Computed values

Sc₂GeSiO₇ (space group Cm), (010) in-plane biaxial strain of +1.6%
functional: rigid-ion Morse (force field)
volume: 12.3 Å³ per atom

NbSe₂Br₂ (space group C2/m)
functional: DFT (PBE)
remark: doubtful
mean electron effective mass: 0.55 electron masses

Li4TaCo3O8 (space group R-3m)
functional: DFT (PBEsol)
lattice constant a: 5.823 Å
lattice constant c: 14.67 Å
density: 5.937 g/cm³
mean distance to the nearest neighbour: 2.026 Å
shortest distance from Li to its first shell of neighbours: 2.073 Å
longest distance from Li to its first shell of neighbours: 2.164 Å

BiSb₅Te₆ (space group P3m1), under uniaxial strain of +0.5% in the [11-20] direction
functional: PET-OMAD-S+D3(BJ) (machine-learned potential)
volume: 29.7 Å³ per atom

HfZr₃O₈ (space group C222), ε_biax = +3% in the (100) plane, all other strains zero
functional: r2SCAN meta-GGA
mean electron effective mass: 0.70 electron masses

face-centered cubic titanium
functional: DFT (PBEsol)
volume: 16.7 Å³ per atom
lab value: Ti (P63/mmc): volume 17.66 Å³/atom (diffraction)

zinc-blende ZnS, strained +1.5% in shear between [001] and [110]
functional: DFT (PBEsol)
calculated band gap: 2.04 eV
lab value: unstrained ZnS (zinc blende, F-43m): band gap 3.68 eV (direct, bulk)

InAl₂Sb₃ (space group P3m1), uniaxial strain ∥ [0001]: +1%, transverse dimensions constant
functional: HSE06@PBE
calculated band gap: 1.27 eV

AlVO4 (space group Cmmm)
functional: DFT (PBE)
formation energy: -2.49 eV per atom

ScInN₂ (space group R-3m), (0001) in-plane biaxial strain of +1.2%
functional: PET-OMat-S (machine-learned potential)
remark: without LO-TO splitting
highest zone-center phonon frequency: 538 cm⁻¹

anatase-type SnO2 (space group I41/amd)
functional: PBE+D3
energy relative to the P6222 structure: -381.4 meV/atom

Ge₃Si₃N₈ (space group C2), strained +4.5% in shear between [010] and [001]
functional: DFT (PBE)
mean electron effective mass: 0.41 electron masses

TaRuAgAl (space group F-43m)
functional: PET-OMAD-S (machine-learned potential)
volume: 15.4 Å³ per atom

CdHgZn₂S₄ (space group P3m1), (0001) in-plane biaxial strain of +2%
functional: GLLB-SC
calculated smallest direct gap: 1.746 eV

Fe₂PtPd (space group Cmmm), at p = 4 GPa
functional: LDA (VWN)
net magnetic moment: 1.57 μB per atom

β-trisilicon tetranitride
functional: HSE06@PBE
calculated smallest direct gap: 6.088 eV
lab value: Si3N4 (c (cubic), Fd-3m): band gap 4.8 eV

Sn₃Si₇ (space group R3m)
functional: GFN1-xTB (tight binding)
volume: 25.0 Å³ per atom

Li₂FeTe₂ (space group P-4m2), AFM, alternating (110) planes
functional: DFT (PBE)
largest spin moment on one atom: 3.068 μB
energy relative to the ferromagnetic start: -132.1 meV per Fe atom

Co2GaAl (space group P4/mmm)
functional: RPBE
volume: 12.1 Å³ per atom

K₅AgS₃ (space group P-62m), (0001) in-plane biaxial strain of +1.5%
functional: DFT (PBE)
energy relative to the unstrained cell: 1.584 meV/atom
mean in-plane stress, positive in tension: 0.764 GPa

potassium orthotungstate (K₂WO₄) (space group C2/m), (001) in-plane biaxial strain of +0.8%
functional: DFT (PBEsol)
lattice constant a: 12.42 Å
lattice constant b: 6.149 Å
lattice constant c: 7.517 Å
density: 4.210 g/cm³
mean distance to the nearest neighbour: 2.033 Å
shortest distance from O to its first shell of neighbours: 1.785 Å
lab value: K2WO4 (C2/m): a = 12.39, b = 6.105, c = 7.56 Å (crystal structure determination, on the paper's own axes); unstrained K2WO4 (monoclinic, C2/m): density 4.208 g/cm³

Ta₃NbRu₄ (space group I4/mmm)
functional: DFT (PBE)
lattice constant a: 4.332 Å
lattice constant c: 13.68 Å
density: 13.45 g/cm³
mean distance to the nearest neighbour: 2.726 Å

inverse spinel MgGa2O4 (space group Imma), -2.4% uniaxial strain along [010], other dimensions held
functional: r2SCAN meta-GGA
mean distance to the nearest neighbour: 1.893 Å
shortest distance from Ga to its first shell of neighbours: 1.837 Å
longest distance from Ga to its first shell of neighbours: 1.993 Å

MgCdZn₂S₄ (space group Pm)
functional: DFT (PBE)
mean electron effective mass: 0.18 electron masses

lead zirconate titanate 50/50 (Pb₂ZrTiO₆) (space group Amm2), under uniaxial strain of +2% in the [100] direction
functional: DFT (PBEsol)
hole mass (harmonic mean over directions): 0.544 m_e
energy relative to the unstrained cell: 2.635 meV/atom
uniaxial stress, positive in tension: 3.228 GPa

Sr₂LaFeO₆ (space group R-3)
functional: DFT (PBE)
lattice constant a: 5.954 Å
lattice constant c: 13.93 Å
density: 5.430 g/cm³
mean distance to the nearest neighbour: 2.069 Å

Pb₃ZnSSe₃ (space group R3m)
functional: DFT (PBE)
calculated band gap: 0.95 eV

Y2GeSiO7 (space group C2/m), C2/m order with 0% unlike pairs
functional: DFT (PBEsol)
formation energy: -3.01 eV per atom

Pt₃PdGe₂Si₂ (space group Pm)
functional: DFT (PBEsol)
formation energy: -0.61 eV per atom

In2SeS, sheet
functional: r2SCAN meta-GGA
calculated smallest direct gap: 2.139 eV

WTi₃Se₂Te₆ (space group P3m1)
functional: rev-vdW-DF2
volume: 25.3 Å³ per atom

NbNiAl₂ (space group I-4m2)
functional: DFT-LDA
density of states within about 0.2 eV of the Fermi level: 0.834 states/eV per atom